First-principles data

Q: What does rev-vdW-DF2 give for Ge2Au2Te5 in P-3m1 (on the lattice of Ge2V2Te5)?
A: The mean distance to the nearest neighbour is 2.906 Å and the mean distance from the Au site to its 6 nearest neighbours is 2.891 Å.

Q: What does DFT-PBEsol give for ScCu3Ga2O6 in C2/m (on the lattice of ScCu3In2O6)?
A: The calculated smallest direct gap is 0.914 eV.

Q: What does EAM (force field) give for alpha-Al (+2% uniaxial deformation along [111])?
A: The energy relative to the unstrained cell is 1.810 meV/atom and the uniaxial stress, positive in tension is 1.836 GPa.

Q: What does PET-OMat-S (machine-learned potential) give for ZnMnSeTe in R-3m (remark: without LO-TO splitting)?
A: The highest zone-center phonon is 192 cm-1.

Q: What does DFT-PBE give for Ti5C2N3 in R-3m?
A: The formation energy is -1.4 eV/atom.

Task: estimate the DFT-r2SCAN result for Nb3Te4 (niobium telluride) in P63/m (-1% uniaxial deformation along [1-100]).
Answer: volume 26 Å³/atom
Measurements on unstrained Nb3Te4 (P63/m) find a volume of 25.69 Å³/atom (diffraction).

Q: What does MEAM (force field) give for gamma-TiAl in P4/mmm (-1.2% biaxial strain in the (100) plane)?
A: The volume is 16 Å³/atom.

Q: What does Stillinger-Weber (force field) give for HgZn3S3Te in Cm (-0.75% uniaxial strain along [001])?
A: The energy relative to the unstrained cell is 0.328 meV/atom and the uniaxial stress, positive in tension is -0.601 GPa.